Calculated properties

| Crystal | Space group | Theory | Formation energy [eV per atom] | experiment |
|---|---|---|---|---|
| YB6 | P4/mmm | r2SCAN | -0.5 | - |
| Li2WO4 | I-4 | r2SCAN | -2.4 | Li2WO4 (hexagonal, R-3): formation enthalpy -1603.7 kJ/mol, or -2.3745 eV/atom (298 K) |
| KZn2F5 | Cmmm | r2SCAN | -2.7 | - |
| CsPS2F2 | Amm2 | r²SCAN+rVV10 | -1.8 | - |
| LuIrSi | Pnma | r²SCAN+rVV10 | -1.2 | - |
| Cs2SnH2Br4 | C2/m | r2SCAN | -1.1 | - |
| Ta2Si2CN4 | P-3m1 | r²SCAN+rVV10 | -1.1 | - |
| Fe8C | I4/mmm | r2SCAN | 0.1 | - |
| Ba2YbPt2 | P-3m1 | r2SCAN | -0.9 | - |
| TlY2Te6 | I4/mmm | vdW-DF-cx | -0.9 | - |
| WMoTe4 | Pmma | r²SCAN+D4 | -0.2 | - |
| BiTaO4 | C2/c | HSE06 | -2.3 | - |
| NaNbS2 | P6_3/mmc | r2SCAN | -1.4 | - |
| Li6MgTiN4 | I-4 | r2SCAN | -0.9 | - |
| Ti2O3(OH)2·2H2O | C2/m | r²SCAN+rVV10 | -2.0 | - |
| GeS2 | Pmc2_1 | r²SCAN+rVV10 | -0.4 | GeS2 (P21/c): formation enthalpy -125 kJ/mol (at 298 K, by fluorine bomb calorimetry) |
| NaBaSb | Pnma | r²SCAN+rVV10 | -1.1 | - |
| TiNb2B2 | P4/mbm | r2SCAN | -0.7 | - |
| TiTa4W | P4/mmm | r²SCAN+rVV10 | 0.0 | - |
| Cu14ZnB22O33 | Cm | r2SCAN | -1.9 | - |
| CsTlCl2 | Fm-3m | r²SCAN+rVV10 | -1.8 | - |
| CaCO3 | P2_1 | r2SCAN | -2.4 | CaCO3 (marble (calcite), R-3c): formation enthalpy -1207 kJ/mol, or -2.502 eV/atom (298 K) |
| Ca3Lu2Hf3O12 | Ia-3d | r2SCAN | -3.6 | - |
| CsTl7(TeO3)4 | Pc | r²SCAN+rVV10 | -1.1 | - |